Calculated properties

## hexagonal ZrPdSi (P$\bar{6}$2m)
DFT-LDA results
formation energy per atom: -1.05 eV atom⁻¹

## Fe3Co2 (P-3m1), -3% biaxial strain in the (0001) plane
PET-OMat-S (machine-learned potential) results
cell volume per atom: 12.3 Å3/atom

## monoclinic BaMg$_2$Si$_2$O$_7$ (C2/c), ε$_{biax}$ = +4.5% in the (001) plane
rigid-ion Morse (force field) results
cell volume per atom: 14.2 Å3/atom
expt.: unstrained BaMg2Si2O7 (C2/c): volume 13.19 Å³/atom (diffraction)

## trigonal Ti$_3$CrSe$_8$ (P$\bar{3}$m1)
r2SCAN+rVV10 results
DOS near E$_F$ (about ±0.4 eV): 0.278 states/eV per atom
spin polarization near the Fermi level: 33.54 %
maximum site-projected spin moment: 2.903 Bohr magnetons